Within rev-vdW-DF2, Mo3S2Se4 in Cm (+2.25% biaxial strain in the (001) plane) is found to have an average volume per atom of 20.3 Å³ per atom.
Rb2HgSnSe4 in I-42m was studied in DFT-PBEsol, where its calculated E_g equals 1.48 eV.
La4Au3Ga in Pmm2 was studied in DFT-r2SCAN, where its formation energy equals -0.82 eV per atom.
NaSrHgBi in F-43m (-3% biaxial strain in the (001) plane) was studied in DFT-r2SCAN, where its average volume per atom equals 29.4 Å³ per atom.
Within Hartree-Fock, NaLaIn2I6 in R3 is found to have a calculated E_g^dir of 8.724 eV.
V6NiP in Pm-3 was studied in HISS, where its calculated E_g equals 0.00 eV.
Within TPSS, Fe2ZnSi in P4/mmm (+1.5% uniaxial strain along [001]) is found to have a total magnetic moment per atom of 0.36 Bohr magnetons per atom.
Within DFT-HSE06, ScCr5 in C2/m is found to have a formation energy of 1.17 eV per atom.
Within DFT-r2SCAN, TaCr5 in Cmmm is found to have a calculated E_g of 0.00 eV.
MgTaOs2 in P4/mmm was studied in DFT-PBEsol, where its bulk modulus B equals 215 GPa.
Within DFT-HSE06, thortveitite-type indium germanate in C2/m (+4.5% shear strain between [001] and [010]) is found to have an effective mass of electrons of 0.28 m_0.
Within DFT-PBEsol, Ce3LuTe2SeS in Pm is found to have a density of 7.724 g/cm3, a mean nearest-neighbour distance of 2.835 Å, a lattice parameter a of 7.183 Å, a unit cell dimension b of 4.115 Å, a c of 7.388 Å and an angle β between the conventional lattice vectors a and c of 108.8 °.
CaCdO2 in P4/mmm was studied in vdW-DF2, where its elastic modulus C33 equals 184.7 GPa, its elastic modulus C44 equals 59.92 GPa, its Poisson's ratio from the Hill-averaged bulk and shear moduli equals 0.267, its longitudinal sound velocity v_l (polycrystalline) equals 5.919 km s⁻¹, its polycrystalline shear wave velocity equals 3.335 km s⁻¹ and its Debye temperature (elastic) equals 452.4 K.
Mo3S2Te4 in P3m1 (at 4.5 GPa) was studied in optPBE-vdW, where its calculated E_g equals 0.00 eV.
HfZrVS6 in R3 was studied in rVV10, where its calculated E_g equals 0.00 eV.
Ti2ScN in P63/mmc was studied in MACE-MPA-0 (machine-learned potential), where its elastic modulus C44 equals 27.61 GPa, its Poisson's ratio from the Hill-averaged bulk and shear moduli equals 0.305, its longitudinal sound velocity v_l (polycrystalline) equals 6.826 km s⁻¹, its polycrystalline shear wave velocity equals 3.612 km s⁻¹ and its Debye temperature (elastic) equals 487.7 K.
Within evGW0@PBEsol, MoS2 in P-6m2 (at 2 GPa) is found to have a calculated E_g^dir of 2.300 eV and a median energy of optical transitions of 4.859 eV.
Within DFT-r2SCAN, BeK2SiTeSe3 in P1 is found to have a reciprocal of the direction-averaged inverse hole effective mass of 0.656 m_0.
Within DFT-HSE06, Mg3CoO6 in R-3 (on the lattice of Mg3IrO6) is found to have a total magnetic moment per atom of 0.30 Bohr magnetons per atom.
Within DFT-r2SCAN, ordered Hf0.5Zr0.5Sb0.5As0.5 in P-6m2 is found to have an average volume per atom of 22.0 Å³ per atom.
chalcopyrite cadmium silicon arsenide in I-42d (-2.25% biaxial strain in the (100) plane) was studied in DFT-HSE06, where its calculated E_g equals 1.59 eV. In the lab, unstrained CdSiAs2 (I-42d) shows a band gap of 1.55 eV.
ordered InAs0.2Sb0.8 in Cmmm was studied in PET-OMAD-S (machine-learned potential) (remark: without LO-TO splitting), where its ω_max(Γ) equals 137 1/cm.
C4H6N2Te2Ge in Pmmn (at 1 GPa) was studied in evGW@r2SCAN, where its calculated E_g^dir equals 5.398 eV.
cadmium selenide in P63/mmc was studied in DFT-r2SCAN, where its average volume per atom equals 23.2 Å³ per atom. In the lab, CdSe (P63mc) shows a volume of 28.05 Å³/atom (diffraction).
Within GW (G0W0 from HSE06), HfAl2F8 in C2/m (+1% biaxial strain in the (010) plane) is found to have a calculated E_g^dir of 6.718 eV.
Within SCAN+rVV10, B13C2 in R-3m is found to have a density of states N(E) averaged over approximately E_F ± 0.4 eV of 0.226 states/eV per atom.
Within DFT (LDA), KTlI2 in R-3m is found to have an elastic modulus C33 of 24.08 GPa, an elastic modulus C44 of 16.68 GPa, a Poisson's ratio from the Hill-averaged bulk and shear moduli of 0.335, a longitudinal sound velocity v_l (polycrystalline) of 2.369 km s⁻¹, a polycrystalline shear wave velocity of 1.180 km s⁻¹ and a Debye temperature (elastic) of 115.8 K.
rocksalt mercuric telluride was studied in DFT-r2SCAN, where its average volume per atom equals 28.3 Å³ per atom. Measurements on HgTe (F-43m) find a volume of 33.85 Å³/atom (diffraction).
C6H6INO in P21 (at 1.5 GPa) was studied in r2SCAN+D3(BJ) (remark: doubtful: the cell isn't fully relaxed), where its effective mass of electrons equals 4.17 m_0.
hcp copper was studied in GFN1-xTB (tight binding), where its bulk modulus B equals 73 GPa. Experimentally, Cu (Fm-3m) has a bulk modulus of 137.8 GPa.
FeIr4Cd3 in P4/mmm was studied in MACE-MPA-0 (machine-learned potential), where its formation energy equals 0.29 eV per atom.
CoNiB in Aem2 (-1.5% biaxial strain in the (100) plane) was studied in PET-OMat-S (machine-learned potential), where its strain energy equals 5.785 meV per atom and its average of the two in-plane principal stresses (tension taken as positive) equals -7.240 GPa.